[GGA-PBEsol] Ru5Pt (space group Pmmn), +1.5% biaxial strain in (001), no Poisson relaxation: average DOS within approximately ±0.4 eV of the Fermi level = 0.978 states/eV per atom, strain energy = 14.46 meV per atom, average of the two in-plane principal stresses (tension taken as positive) = 11.20 GPa
[GGA-PBEsol] Mn3Co6In2Sb (space group P-3m1) (remark: doubtful): average DOS within approximately ±0.4 eV of the Fermi level = 0.590 states/eV per atom
[GGA-PBE] TaMo3As4 (space group Fmm2): average DOS within approximately ±0.4 eV of the Fermi level = 0.520 states/eV per atom, relative energy vs. Pmm2 ordering = 0.226 meV per atom
[SCAN] Ga3B3N5Sb (space group P3m1): average DOS within approximately ±0.4 eV of the Fermi level = 0.070 states/eV per atom
[DFT-LDA] ZrTiN2 (space group Cmmm), (010) plane strained biaxially by -0.5%: average DOS within approximately ±0.4 eV of the Fermi level = 0.385 states/eV per atom
[RPBE] Ti4Ir7Co (space group C2/m): average DOS within approximately ±0.4 eV of the Fermi level = 1.240 states/eV per atom
[WC] HfZr4Ti3Si8 (space group Pm), (001) plane strained biaxially by -0.75%: average DOS within approximately ±0.4 eV of the Fermi level = 0.356 states/eV per atom
[GGA-PBE] Ru3WO8 (space group R-3): average DOS within approximately ±0.4 eV of the Fermi level = 0.624 states/eV per atom
[GGA-PBEsol] MnP-type palladium monogermanide (space group Pnma): average DOS within approximately ±0.4 eV of the Fermi level = 0.288 states/eV per atom
[rVV10] TiMo2TaS8 (space group Pmm2): average DOS within approximately ±0.4 eV of the Fermi level = 0.514 states/eV per atom
[GGA-PBE] L10 iron palladium, magnetic moments reversed on every other (110) plane (remark: doubtful): average DOS within approximately ±0.4 eV of the Fermi level = 1.540 states/eV per atom
[DFT-LDA] W2MoSnS8 (space group P-6m2): average DOS within approximately ±0.4 eV of the Fermi level = 0.101 states/eV per atom
[GGA-PBEsol] La3FeAl2O9 (space group P4/mmm): average DOS within approximately ±0.4 eV of the Fermi level = 0.184 states/eV per atom, spin polarisation of the electronic states near the Fermi level = -58.85 %, largest atomic spin magnetic moment = 1.949 μB
[revPBE] HfZrV4N6 (space group C2/m): average DOS within approximately ±0.4 eV of the Fermi level = 0.569 states/eV per atom
[GGA-PBE] NaVO2 (space group C2/m): average DOS within approximately ±0.4 eV of the Fermi level = 0.531 states/eV per atom, largest atomic spin magnetic moment = 1.530 μB; vs lab value: ordered moment 0.98 μB (powder, for V)
[GGA-PBEsol] Co6GeSi5 (space group Pmm2): average DOS within approximately ±0.4 eV of the Fermi level = 0.697 states/eV per atom, spin polarisation of the electronic states near the Fermi level = -5.19 %, largest atomic spin magnetic moment = 0.413 μB
[GGA-PBEsol] CoNiSi4 (space group C2/m), (001) plane strained biaxially by +0.75%: average DOS within approximately ±0.4 eV of the Fermi level = 0.186 states/eV per atom, strain energy = 1.205 meV per atom, average of the two in-plane principal stresses (tension taken as positive) = 1.999 GPa
[GGA-PBEsol] MnPt5Ni6 (space group P4/mmm), +2% biaxial strain in the (001) plane, other dimensions held: average DOS within approximately ±0.4 eV of the Fermi level = 1.460 states/eV per atom, spin polarisation of the electronic states near the Fermi level = -28.60 %, largest atomic spin magnetic moment = 3.446 μB, strain energy = 14.79 meV per atom, average of the two in-plane principal stresses (tension taken as positive) = 9.125 GPa
[r²SCAN+D3(BJ)] Mg2PrCu9 (space group P63/mmc) (remark: doubtful): average DOS within approximately ±0.4 eV of the Fermi level = 0.716 states/eV per atom, spin polarisation of the electronic states near the Fermi level = -8.70 %
[GGA-PBEsol] Sn4S4SeTe3 (space group R3m): average DOS within approximately ±0.4 eV of the Fermi level = 0.280 states/eV per atom
[PW91] CoPt2Ni3Si6 (space group P4mm), (001) plane strained biaxially by +0.5%: average DOS within approximately ±0.4 eV of the Fermi level = 0.276 states/eV per atom
[GGA-PBEsol] MgCo6Sn6 (space group P6/mmm): average DOS within approximately ±0.4 eV of the Fermi level = 0.944 states/eV per atom
[r²SCAN] Ta2W2S5Se3 (space group Cm): average DOS within approximately ±0.4 eV of the Fermi level = 0.378 states/eV per atom
[PBE+D3(BJ)] W2MoReSe8 (space group P3m1), +2% [1-100] uniaxial strain: average DOS within approximately ±0.4 eV of the Fermi level = 0.252 states/eV per atom, spin polarisation of the electronic states near the Fermi level = 16.78 %, largest atomic spin magnetic moment = 0.379 μB, strain energy = 2.897 meV per atom, uniaxial stress (+ tensile, − compressive) = 2.593 GPa